When CoNb₄P (P4/mcc) is calculated with r²SCAN, the shear modulus is 109 GPa, the Young's modulus is 278 GPa, the Poisson ratio is 0.27, the density is 8.18 g/cm³, the hydrostatic bulk modulus is 204 GPa and the universal anisotropy index is 0.00. Experimentally, it has a density of 8.2 g/cm³ (Nb4CoSi type, X-ray density, X-ray diffraction). When BBiCo₂O₁₀P₂ (P2₁/m) is calculated with r2SCAN+U, the shear modulus is 58.0 GPa, the Young's modulus is 149 GPa, the Poisson ratio is 0.29, the density is 5.31 g/cm³, the hydrostatic bulk modulus is 116 GPa and the universal anisotropy index is 0.81. Experimentally, BBiCo2O10P2 (phase not stated) has a density of 5.319 g/cm³ (single crystal, calculated from X-ray cell). We ran r²SCAN on MoPd₃Ti₄ (P4/mmm) and found that its shear modulus is 33.8 GPa, its Young's modulus is 94.7 GPa, its Poisson ratio is 0.40, its density is 8.00 g/cm³, its hydrostatic bulk modulus is 161 GPa and its universal anisotropy index is 0.51. When Br₂I₂OW (C2/m) is calculated with r2SCAN+rVV10, the shear modulus is 18.4 GPa, the Young's modulus is 45.8 GPa, the Poisson ratio is 0.24, the density is 6.00 g/cm³, the hydrostatic bulk modulus is 19.1 GPa and the universal anisotropy index is 7.6. When CaCu2As2 (P4/nmm) is calculated with r²SCAN, the shear modulus is 35.1 GPa, the Young's modulus is 92.9 GPa, the Poisson ratio is 0.32, the density is 5.99 g/cm³, the hydrostatic bulk modulus is 88.2 GPa and the universal anisotropy index is 0.18. We ran r²SCAN on Hf₈Sn (I4/mmm) and found that its shear modulus is 49.6 GPa, its Young's modulus is 128 GPa, its Poisson ratio is 0.30, its density is 12.9 g/cm³, its hydrostatic bulk modulus is 104 GPa and its universal anisotropy index is 2.6. When Y2PtIn8 (P4/mmm) is calculated with r²SCAN, the shear modulus is 30.2 GPa, the Young's modulus is 79.1 GPa, the Poisson ratio is 0.31, the density is 8.19 g/cm³, the hydrostatic bulk modulus is 70.0 GPa and the universal anisotropy index is 0.09. When AgSc₄Zn₃ (R3̄m) is calculated with r²SCAN, the shear modulus is 44.8 GPa, the Young's modulus is 114 GPa, the Poisson ratio is 0.27, the density is 5.33 g/cm³, the hydrostatic bulk modulus is 83.7 GPa and the universal anisotropy index is 1.2. We ran r2SCAN+rVV10 on As₂Ba₅O₂ (Ima2) and found that its shear modulus is 17.2 GPa, its Young's modulus is 45.5 GPa, its Poisson ratio is 0.32, its density is 5.05 g/cm³, its hydrostatic bulk modulus is 43.0 GPa and its universal anisotropy index is 0.24. We ran r²SCAN on ZrRuP (Pnma) and found that its shear modulus is 115 GPa, its Young's modulus is 295 GPa, its Poisson ratio is 0.28, its density is 8.10 g/cm³, its hydrostatic bulk modulus is 221 GPa and its universal anisotropy index is 0.10. We ran r²SCAN on Al₆ScY₂ (P6/mmm) and found that its shear modulus is 67.4 GPa, its Young's modulus is 158 GPa, its Poisson ratio is 0.17, its density is 3.53 g/cm³, its hydrostatic bulk modulus is 78.5 GPa and its universal anisotropy index is 0.50. We ran r²SCAN on AlInY₂Zn (P2₁/m) and found that its shear modulus is 35.1 GPa, its Young's modulus is 89.6 GPa, its Poisson ratio is 0.27, its density is 5.43 g/cm³, its hydrostatic bulk modulus is 66.1 GPa and its universal anisotropy index is 0.86. When cubic HfO₂ (Fm3̄m) is calculated with r²SCAN, the shear modulus is 123 GPa, the Young's modulus is 321 GPa, the Poisson ratio is 0.30, the density is 10.8 g/cm³, the hydrostatic bulk modulus is 271 GPa and the universal anisotropy index is 1.9. Measurements on it find a density of 10.43 g/cm³ (cubic). Measurements on HfO2 (P21/c) find a shear modulus of 109.2 GPa (powder, sonic resonance at room temperature). Measurements on HfO2 (PbCl2 type, Pnma) find a bulk modulus of 340 GPa. Measurements on HfO2 (monoclinic, P21/c) find a Young's modulus of 240 GPa (298 K). Measurements on HfO2 (phase not stated) find a Poisson's ratio of 0.2. We ran r²SCAN on Cr₃FeMo₂ (R3̄m) and found that its shear modulus is 83.8 GPa, its Young's modulus is 226 GPa, its Poisson ratio is 0.35, its density is 8.69 g/cm³, its hydrostatic bulk modulus is 247 GPa and its universal anisotropy index is 0.26. When S₂Y (P2₁/c) is calculated with r²SCAN, the shear modulus is 47.6 GPa, the Young's modulus is 120 GPa, the Poisson ratio is 0.26, the density is 4.19 g/cm³, the hydrostatic bulk modulus is 84.2 GPa and the universal anisotropy index is 0.26. Measurements on S2Y (phase not stated) find a density of 4.35 g/cm³ (x-ray). When C₂H₈NO₃P (P2₁2₁2₁) is calculated with r2SCAN+rVV10, the shear modulus is 9.9 GPa, the Young's modulus is 25.9 GPa, the Poisson ratio is 0.30, the density is 1.64 g/cm³, the hydrostatic bulk modulus is 20.8 GPa and the universal anisotropy index is 1.6. When TiMoS3 (P21/m) is calculated with r²SCAN, the shear modulus is 63.5 GPa, the Young's modulus is 156 GPa, the Poisson ratio is 0.23, the density is 4.70 g/cm³, the hydrostatic bulk modulus is 92.8 GPa and the universal anisotropy index is 0.39. We ran r²SCAN on CS₂Y₃ (Immm) and found that its shear modulus is 74.1 GPa, its Young's modulus is 180 GPa, its Poisson ratio is 0.21, its density is 4.80 g/cm³, its hydrostatic bulk modulus is 104 GPa and its universal anisotropy index is 0.30. When F₇Na₂NiV (Imma) is calculated with r2SCAN+U, the shear modulus is 35.2 GPa, the Young's modulus is 89.5 GPa, the Poisson ratio is 0.27, the density is 3.48 g/cm³, the hydrostatic bulk modulus is 65.0 GPa and the universal anisotropy index is 0.13. When AgBi₂O₆Ta (P2₁/c) is calculated with r²SCAN, the shear modulus is 41.1 GPa, the Young's modulus is 105 GPa, the Poisson ratio is 0.27, the density is 9.03 g/cm³, the hydrostatic bulk modulus is 66.7 GPa and the universal anisotropy index is 1.4. When Al₇S₁₀ (R32) is calculated with r²SCAN, the shear modulus is 21.5 GPa, the Young's modulus is 50.4 GPa, the Poisson ratio is 0.17, the density is 2.19 g/cm³, the hydrostatic bulk modulus is 25.2 GPa and the universal anisotropy index is 0.18. When BiCuS₄Sn (Imma) is calculated with r²SCAN, the shear modulus is 27.2 GPa, the Young's modulus is 72.0 GPa, the Poisson ratio is 0.32, the density is 5.46 g/cm³, the hydrostatic bulk modulus is 67.6 GPa and the universal anisotropy index is 0.27. When Co₂CrNi₆ (Fmmm) is calculated with r²SCAN, the shear modulus is 107 GPa, the Young's modulus is 272 GPa, the Poisson ratio is 0.27, the density is 8.93 g/cm³, the hydrostatic bulk modulus is 198 GPa and the universal anisotropy index is 1.1. When Ta2AlC (R3m) is calculated with r²SCAN, the shear modulus is 126 GPa, the Young's modulus is 315 GPa, the Poisson ratio is 0.25, the density is 11.7 g/cm³, the hydrostatic bulk modulus is 207 GPa and the universal anisotropy index is 0.27. Experiment gives Ta2AlC (211 MAX phase, P63/mmc) a Young's modulus of 292 GPa and a Poisson's ratio of 0.2. Experiment gives Ta2AlC (MAX phase, P63/mmc) a bulk modulus of 251 GPa. Experiment gives Ta2AlC (P63/mmc) a shear modulus of 121 GPa (polycrystal, experiment) and a density of 11.46 g/cm³.